DFT results

PET-OMat-S (machine-learned potential) predicts that AgCu2Bi (space group Pmmn) has a V/N of 18.2 Å³ per atom. PBEsol gives NbW2Ir3 (space group P4/mmm) a V/N of 15.0 Å³ per atom. vdW-DF-cx gives Ba4PBiO (space group I4mm) a V/N of 34.2 Å³ per atom. r2SCAN gives In5Ga2P5As2 (space group R3m) (at 3 GPa) a V/N of 23.9 Å³ per atom. Stillinger-Weber (force field) predicts that ordered Cd0.6Zn0.4Te (space group I-4m2) has a V/N of 31.6 Å³ per atom. r2SCAN predicts that beta-TaNO has a V/N of 10.7 Å³ per atom. Measurements on it find a volume of 10.76 Å³/atom (diffraction). r2SCAN predicts that TaTiMo10 (space group P-1) has a V/N of 15.8 Å³ per atom. PBEsol predicts that Zr2CN4 (space group P-3m1) has a V/N of 12.4 Å³ per atom. HISS gives Y2ZrN3 (space group I4/mmm) a V/N of 13.4 Å³ per atom. r2SCAN predicts that In8Bi7P (space group F-43m) has a V/N of 36.8 Å³ per atom. r2SCAN predicts that Hf4Ir4BiSb3 (space group P-43m) has a V/N of 21.1 Å³ per atom. PET-OMat-S (machine-learned potential) predicts that CaMg2Sb2 (space group P-3m1) has a V/N of 28.9 Å³ per atom. Experimentally, it has a volume of 28.51 Å³/atom (diffraction). r²SCAN-L predicts that Al3NPAs (space group Imm2) (under an applied pressure of 7.5 GPa) has a V/N of 16.0 Å³ per atom. r2SCAN gives Cu3AuInSn (space group P3m1) a V/N of 16.1 Å³ per atom. revPBE0 gives HgZn3STe3 (space group P3m1) (+1.6% equibiaxial strain in (10-10)) a V/N of 29.3 Å³ per atom. SevenNet-l3i5 (machine-learned potential) predicts that ScWB2 (space group Amm2) has a V/N of 11.4 Å³ per atom. r²SCAN+rVV10 gives K4Na2AsBi (space group P-6m2) a V/N of 35.2 Å³ per atom. PET-OMat-S (machine-learned potential) gives CaNi4S4O4 (space group C2/m) (remark: doubtful: it relaxed to a cell whose proportions differ from the given one's by over 8%) a V/N of 14.7 Å³ per atom. PET-OMat-S (machine-learned potential) predicts that GaAlNP (space group Cc) has a V/N of 15.3 Å³ per atom. SevenNet-0+D3(BJ) (machine-learned potential) gives MgCd2Zn2O5 (space group R3m) (-1% equibiaxial strain in (10-10)) a V/N of 13.7 Å³ per atom. HSE06 gives Ca2SrCl6 (space group P-62m) a V/N of 24.1 Å³ per atom. PBEsol gives ordered InTe0.75S0.25 (space group Pm) a V/N of 28.6 Å³ per atom. r2SCAN predicts that Fr2CaH4 (space group I4/mmm) has a V/N of 24.2 Å³ per atom. optB88-vdW predicts that TaS2H (space group R3m) has a V/N of 15.3 Å³ per atom. r²SCAN+D3(BJ) gives ScOI (space group C2/m) a V/N of 22.3 Å³ per atom. PBEsol predicts that Sn5S2Te3 (space group Cm) (-2% biaxial strain in the (001) plane) has a V/N of 27.3 Å³ per atom. rVV10 gives PtTeBr2 (space group P2_1/m) a V/N of 29.3 Å³ per atom. PET-OMat-S+D3(BJ) (machine-learned potential) gives ordered Mg0.25Zn0.75O (space group I-42m) (-0.5% uniaxial strain parallel to [100]) a V/N of 12.1 Å³ per atom. PET-OMAD-S+D3(BJ) (machine-learned potential) predicts that RbInO2 (space group R3m) has a V/N of 15.0 Å³ per atom. SCAN+rVV10 predicts that SiS2 (space group Pna2_1) has a V/N of 21.5 Å³ per atom. In the lab, SiS2 (I-42d) shows a volume of 21.34 Å³/atom (diffraction). r2SCAN gives SrPbTi2SnO8 (space group Cm) a V/N of 14.1 Å³ per atom. LDA predicts that As2OSe2 (space group C2/m) has a V/N of 19.6 Å³ per atom.